DFT results

According to rVV10, AlB5N6 (space group P-6m2) has an atomic volume of 10.1 A^3/atom.

According to DFT (LDA), K3NaCrCl6 (space group R-3m) has an atomic volume of 26.3 A^3/atom.

At the SevenNet-l3i5 (machine-learned potential) level, CsLi3O2 (space group P-3m1) (remark: without LO-TO splitting) shows a top zone-centre optical mode of 897 cm^-1.

At the DFT (r2SCAN) level, ZnGe2O5 (space group P-1) shows a computed minimum vertical band gap of 2.913 eV.

At the DFT (PBE) level, Al2AsSb (space group P3m1) (+2% biaxial strain in the (0001) plane, other dimensions held) shows a computed minimum vertical band gap of 0.186 eV.

According to DFT (PBE), TaZrSi2 (space group Pmc21) has an atomic volume of 16.5 A^3/atom.

According to DFT (r2SCAN), SbAlNP (space group R3m) has an atomic volume of 18.4 A^3/atom.

At the CHGNet 0.3.0 (machine-learned potential) level, GaAl3O6 (space group R-3) (-1.5% uniaxial strain along [0001]) shows an atomic volume of 9.6 A^3/atom.

At the DFT (PBE) level, SnSi2O6 (space group C2) (-2.4% biaxial strain in the (010) plane) shows a strain energy of 5.363 meV per atom and an average of the two in-plane principal stresses (tension taken as positive) of -2.283 GPa.

According to DFT (PBE), ScCu2AlO4 (space group P-3m1) has an arithmetic mean of the Voigt and Reuss shear moduli of 54.53 GPa, a Young's modulus E in the Hill approximation of 145.5 GPa, a stiffness matrix element C11 of 214.5 GPa, a stiffness matrix element C12 of 74.84 GPa and a stiffness matrix element C13 of 94.68 GPa.

At the DFT (PBE) level, GeSi9 (space group I-4m2) shows a formation energy per atom of 0.01 eV per atom.

According to DFT (PBEsol), B2CS (space group R3m) (at 1.5 GPa) has an orientationally averaged effective hole mass (harmonic average) of 0.396 m0.

At the PBEsol+D3(BJ) level, Mg5S3Te2 (space group I-4m2) (remark: doubtful: it relaxed to a cell whose proportions differ from the given one's by over 8%) shows a formation energy per atom of -1.18 eV per atom.

At the DFT (LDA) level, MnPb (space group Pm-3m) shows a net magnetization of 1.80 μ_B/atom.

According to DFT (PBE), ZrTiGe4O12 (space group C2) has a maximum first-shell Ge–neighbour separation r_max of 1.805 Å.

At the DFT (PBEsol) level, an ultrathin sheet of BiSbSe3 (+2% biaxial strain in its plane) shows a strain energy of 5.733 meV per atom and a mean in-plane stress (σxx + σyy)/2 (negative in compression) of 1.666 N/m.

According to SevenNet-0 (machine-learned potential), BaAl2ZrO6 (space group Imm2) has a formation energy per atom of -2.93 eV per atom.

At the DFT (r2SCAN) level, Cd3BN3 (space group P4/mmm) (remark: doubtful: it includes the strain energy of another functional's geometry) shows a formation energy per atom of 0.06 eV per atom.

According to DFT (PBEsol), CdMg4O5 (space group I-4m2) (+1.6% biaxial strain in the (001) plane) has an atomic volume of 12.8 A^3/atom.

At the DFT (PBEsol) level, Pb2HfRuO6 (space group P4/mmm) shows an atomic volume of 13.1 A^3/atom.

Experiment gives InSe (P63/mmc) a band gap of 1.34 eV (as the energy of the lowest free exciton, at 17 K, by optical absorption, on a single crystal). At the hybrid DFT (HSE06) level, β-InSe (space group P63/mmc) shows a computed minimum vertical band gap of 1.012 eV.

In the lab, Ga2Se3 (Cc) at ambient pressure shows a volume of 24.56 Å³/atom (diffraction). According to PET-OMat-S (machine-learned potential), gallium(III) selenide (space group P6122) (at 3 GPa) has an atomic volume of 24.1 A^3/atom.

According to DFT (PBE), TlAlPAs (space group R3m) has an atomic volume of 25.9 A^3/atom.

In the lab, unstrained BaF2 (fluorite, Fm-3m) shows a band gap of 10.59 eV (low temperature). According to vdW-DF-C09, barium fluoride (space group Fm-3m) (on the lattice of SrF2) has a computed band gap Eg of 7.41 eV.

Experimentally, Ru (P63/mmc) has a shear modulus of 173 GPa (hcp, 298 K, annealed), a Young's modulus of 410 GPa (293 K), a C11 of 569.9 GPa (hcp, single crystal, 173 K) and a C12 of 188 GPa (hexagonal, single crystal, 298 K). At the DFT (PBEsol) level, hexagonal close-packed ruthenium shows a DOS near EF (about ±0.2 eV) of 0.765 states/eV per atom, an average Fermi velocity of 7.001 10⁵ m/s, an arithmetic mean of the Voigt and Reuss shear moduli of 214.6 GPa, a Young's modulus E in the Hill approximation of 534.7 GPa, a stiffness matrix element C11 of 628.5 GPa and a stiffness matrix element C12 of 209.9 GPa.

According to PET-OMat-S (machine-learned potential), Lu2FeCoC2 (space group Pmmm) has an arithmetic mean of the Voigt and Reuss shear moduli of 63.79 GPa, a Young's modulus E in the Hill approximation of 166.2 GPa, a Poisson's ratio (Hill) of 0.302, a vL (polycrystal) of 4.886 km s⁻¹, an aggregate shear-wave velocity VS of 2.600 km s⁻¹ and an elastic Debye temperature θD of 356.1 K.

In the lab, Cr3Si (A15, Pm-3n) shows a formation enthalpy of -138.1 kJ/mol. According to PET-OMat-S (machine-learned potential), trichromium silicide (space group Fm-3m) has a formation energy per atom of -0.17 eV per atom.

According to DFT (PBE), Fe2CoNi (space group P4/mmm) (-1% biaxial strain in the (001) plane) (remark: doubtful) has a cell parameter along the c axis of 5.610 Å and a strain along the (001) plane normal of 1.563 %.

According to r2SCAN+rVV10, VWO5 (space group I4mm) (at 20 GPa) has a DOS near EF (about ±0.2 eV) of 0.275 states/eV per atom.

According to DFT (LDA), ScLuAl2O6 (space group I-42m) has a computed band gap Eg of 2.97 eV.

According to PET-OMat-S (machine-learned potential), an ultrathin sheet of WMoReS6 (-2.4% uniaxial strain in its plane, at right angles to a shortest lattice vector) has a strain energy of 6.192 meV per atom and a uniaxial stress as force per unit width (positive for tension) of -2.886 N/m.

According to DFT (PBE), GeSiO4 (space group C2221) has a formation energy per atom of -2.12 eV per atom.